PtAuGa [P63/mmc] by WC -> density of states within about 0.2 eV of the Fermi energy 0.345 states/eV per atom
ScGeTe3 [P-31m] by r2SCAN+D3(BJ) -> mean atomic volume 31.1 Å³ per atom
ordered InAs0.8P0.2 [Imm2] by MACE-MPA-0 (machine-learned potential) -> mean atomic volume 29.0 Å³ per atom
BaSr2Mg [P4mm] by DFT (PBEsol) (remark: without LO-TO splitting) -> highest optical phonon frequency at Γ 164 cm⁻¹
baddeleyite-type NbNO [P2_1/c] by HSE06 hybrid DFT -> calculated energy band gap 2.81 eV [expt.: NbNO (P21/c): optical gap = 2.1 eV (at an unstated temperature, on a film)]
HfMoB4 [P6/mmm] by r2SCAN meta-GGA -> C33 474.8 GPa, C44 214.1 GPa, Poisson's ratio νH in the Hill approximation 0.204, longitudinal sound velocity vl (polycrystalline) 7.750 km s⁻¹, shear sound speed (polycrystalline) 4.727 km s⁻¹, elastic Debye temperature θD 740.0 K
Cs2TiF4Cl2 [C2/m], at 3 GPa by DFT (PBEsol) -> calculated energy band gap 3.14 eV
LaAg2GeSi [I4mm], +2.4% biaxial strain in the (001) plane by TPSS -> density of states within about 0.2 eV of the Fermi energy 0.283 states/eV per atom
ordered InP0.6As0.4 [R3m] by r2SCAN meta-GGA -> mean atomic volume 26.8 Å³ per atom
B2Cl3I3 [P-6], at 1.5 GPa by r2SCAN+D3(BJ) (remark: without LO-TO splitting) -> highest optical phonon frequency at Γ 923 cm⁻¹
ScAlSb2S6 [R3m] by PET-OMAD-S+D3(BJ) (machine-learned potential) (remark: doubtful: the cell is unstable against strain in DFT) -> shear modulus (VRH average) 22.52 GPa, E_Hill 58.60 GPa, C11 91.95 GPa, C12 49.24 GPa, C13 25.39 GPa, C33 69.77 GPa
ordered InAs0.25P0.75 [Pm-3m], -1% uniaxial strain along [110] by r2SCAN meta-GGA -> density of states within about 0.2 eV of the Fermi energy 0.560 states/eV per atom, total energy per atom referenced to zero strain 0.585 meV per atom, longitudinal stress in uniaxial tension (+) or compression (−) -0.954 GPa
Ca2ZnCd3Ga2Al2 [C2], +1.5% shear strain between [001] and [010] by DFT-LDA -> density of states within about 0.2 eV of the Fermi energy 0.343 states/eV per atom
AlN [P4_2/mnm], +1.5% uniaxial strain along [110] by PBEsol+D3(BJ) -> total energy per atom referenced to zero strain 2.206 meV per atom, longitudinal stress in uniaxial tension (+) or compression (−) 4.361 GPa
ordered Cd0.5Hg0.5Se [R3m] by AM05 -> mean atomic volume 29.0 Å³ per atom
La3SbBiAs [C2/c], at 2 GPa by DFT (PBEsol) -> density of states within about 0.4 eV of the Fermi energy 0.225 states/eV per atom